Q: What does BLYP give for Bi2Ge3O9 (P63/m)?
A: The elastic constant C33 is 52.8 GPa, the elastic constant C44 is 21.8 GPa and the elastic constant C66 is 34.2 GPa.

Q: What does PBE give for monoclinic Tl<sub>2</sub>CeP<sub>2</sub>S<sub>7</sub> (P2<sub>1</sub>/c, no. 14)?
A: The formation energy is -0.75 eV/atom.

Measurements on HfV2 (Fd-3m) find a C44 of 17 GPa (Laves C15, 200 K).
Task: estimate the vdW-DF3-opt2 result for C15 HfV<sub>2</sub>.
Answer: elastic constant C33 161 GPa, elastic constant C44 2.8 GPa and elastic constant C66 2.8 GPa

Q: What does r2SCAN give for cubic BaSrTi<sub>2</sub>O<sub>6</sub> (Fm-3m, no. 225)?
A: The formation energy is -3.42 eV/atom.

When PbBrF (P4/nmm) is measured, the volume is 22.10 Å³/atom (diffraction).
Q: What does SCAN give for matlockite-type PbBrF?
A: The volume is 22.3 Å³/atom.

In the lab, PtS (P42/mmc) shows an optical gap of 0.8 eV (tetragonal, B17, polycrystal).
Task: estimate the mBJ result for cooperite (PtS) (r²SCAN-relaxed geometry).
Answer: theoretical band gap 0.95 eV

Q: What does r²SCAN0 give for iridarsenite (IrAs2) (P21/c)?
A: The theoretical least direct gap is 2.43 eV.

In the lab, Be4Si2O7(OH)2 (Cmc21) shows a bulk modulus of 70 GPa (bertrandite, single crystal, isothermal, static compression).
Task: estimate the r²SCAN+rVV10 result for bertrandite Be<sub>4</sub>Si<sub>2</sub>O<sub>7</sub>(OH)<sub>2</sub>.
Answer: bulk modulus 75 GPa

Task: estimate the r²SCAN0 result for monoclinic WO2 (P21/c) (remark: in its own antiferromagnetic order).
Answer: magnetic moment 0.00 μB/atom

Measurements on IrO2 (P42/mnm) find a formation enthalpy of -242 kJ/mol.
Q: What does r²SCAN+rVV10 give for IrO2 (P42/mnm)?
A: The formation energy is -0.99 eV/atom.

Measurements on Cr2(SO4)3 (R-3) find a = 8.124, c = 21.944 Å (diffraction).
Q: What does optB88-vdW give for rhombohedral Cr<sub>2</sub>(SO<sub>4</sub>)<sub>3</sub> (R-3, no. 148)?
A: The lattice constant a is 8.130 Å and the lattice constant c is 22.114 Å.

Task: estimate the rVV10 result for FeSi-type CrSi.
Answer: magnetic moment 0.00 μB/atom